Rb2LiLaBr6 (space group Fm-3m) was studied in r2SCAN+rVV10, where its density equals 3.85 g/cc, its energy relative to competing phases equals 66 meV/atom and its cohesive energy of the solid equals 3.68 eV per atom. As measured, Rb2LiLaBr6 (elpasolite, Fm-3m) has a density of 3.9 g/cm³ (single crystal, Ce-doped).
La2CuSnO6 (space group P2_1/c) was studied in DFT (r2SCAN), where its maximum local magnetic moment equals 0.54 μB, its J_s equals 0.00 T and its E(lowest non-FM order) − E(FM) equals -110 meV per magnetic atom.
strontium uranate (space group R-3m) was studied in DFT-PBE, where its density equals 7.71 g/cc and its cohesive energy of the solid equals 6.58 eV per atom.
Within DFT (r2SCAN), mullite-type Bi2Al4O9 is found to have a formation enthalpy of -2.66 eV per atom.
RbNbBr6 (space group F-43m) was studied in HSEsol, where its formation enthalpy equals -1.23 eV per atom.
sodium hexafluorobismuthate (space group R-3) was studied in DFT (r2SCAN), where its atomic volume equals 15.7 Å³ per atom. Experimentally, it has a volume of 16.36 Å³/atom (diffraction).
sodium aurate (space group Pmmm) was studied in DFT (r2SCAN), where its magnetic moment per atom equals 0.00 μ_B/atom.
Within r2SCAN+rVV10, lutetium hafnate (space group P-4m2) is found to have a magnetic moment per atom of 0.00 μ_B/atom.
titanium niobium oxide (space group Cm) was studied in DFT (r2SCAN), where its density equals 4.29 g/cc, its energy relative to competing phases equals 9 meV/atom and its cohesive energy of the solid equals 6.75 eV per atom. Measurements on TiNb2O7 (monoclinic, C2/m) find a density of 4.34 g/cm³.
Pb3O2(TeO3) (space group Cmc2_1) was studied in DFT-PBE, where its calculated VBM–CBM gap equals 2.39 eV.
Within DFT (r2SCAN), LiCr5Se8 (space group C2/m) is found to have a magnetic moment per atom of 1.07 μ_B/atom.
Within DFT-PBE, Lu5Ir3 (space group P63/mcm) is found to have a density of 13.68 g/cc, a cohesive energy of the solid of 6.16 eV per atom and an electronic DOS g(E_F) of 0.50 per eV per atom.
TlBaO2I (space group Cmcm) was studied in hybrid DFT (HSE06), where its calculated VBM–CBM gap equals 2.43 eV.
Fe2Zr3Ta2O13 (space group Cm) was studied in DFT-PBE, where its formation enthalpy equals -2.68 eV per atom.
Within DFT (r2SCAN), LuCuSb2 (space group P4/nmm) is found to have a magnetic moment per atom of 0.00 μ_B/atom.
barium monoferrite (space group C2) was studied in r2SCAN+rVV10, where its atomic volume equals 15.8 Å³ per atom. In experiments on BaFe2O4 (Cmc21), the volume is 15.40 Å³/atom (diffraction).
MgCN2 (space group R-3m) (compare: mixture) was studied in LDA against the same mixture, where its ΔE_LDA vs. competing-phase mixture equals -318 meV/atom.
AgRuO3 (space group R-3) was studied in DFT (r2SCAN), where its calculated VBM–CBM gap equals 0.57 eV.
Within DFT (r2SCAN), Li2CoGe (space group F-43m) is found to have a calculated VBM–CBM gap of 0.00 eV.
SrCaFe2O5 (space group C2) was studied in r2SCAN+U, where its maximum local magnetic moment equals 3.88 μB, its J_s equals 0.00 T and its E(lowest non-FM order) − E(FM) equals -239.3 meV per magnetic atom.
CaAl2Se4 (space group I422) was studied in a fit to the RPA's screening (on r2SCAN's bands), where its screening wave vector equals 1.20 Å⁻¹.
Within DFT (r2SCAN), shandite-type Ni3Tl2S2 (remark: the magnetic order is undecided) is found to have a maximum local magnetic moment of 0.13 μB, a J_s of 0.04 T, a magnitude of the spin polarisation P at the Fermi energy of 2 % and an E(lowest non-FM order) − E(FM) of 1 meV per magnetic atom.
lead uranate (space group Pbcm) was studied in r2SCAN+rVV10, where its density equals 9.36 g/cc, its energy relative to competing phases equals -62 meV/atom and its cohesive energy of the solid equals 6.11 eV per atom.
Within DFT (r2SCAN), LiSrGaN2 (space group P2/m) is found to have a formation enthalpy of -0.70 eV per atom.
Within r2SCAN+U, NaVCl3 (space group R-3) is found to have a formation enthalpy of -1.79 eV per atom.
HgMnWBr7 (space group C2/m) was studied in r2SCAN+U+rVV10, where its atomic volume equals 30.3 Å³ per atom.
Within DFT (r2SCAN), EuNi5H3 (space group P6mm) is found to have a maximum local magnetic moment of 6.55 μB, a J_s of 0.00 T and a magnitude of the spin polarisation P at the Fermi energy of 0.0 %.
CsFeO2 (space group Ima2) was studied in r2SCAN+U, where its calculated minimum direct energy gap equals 3.77 eV.
Na3InThO5 (space group Cm) (compare: mixture) was studied in RPBE against the same mixture, where its RPBE formation energy with respect to the mixture of competing phases equals 60 meV/atom.
Within r2SCAN+U, Bi2CoFeO6 (space group P4mm) is found to have a formation enthalpy of -1.39 eV per atom.
Within DFT (r2SCAN), La7As2Se6 (space group Fm-3m) is found to have a magnetic moment per atom of 0.00 μ_B/atom.
Within a test of r2SCAN's magnetic order (no splitting calculated), KCuCr2Se4 (space group C2) is found to have an average altermagnetic splitting ⟨ΔE⟩ from HSE06 of 0.000 eV.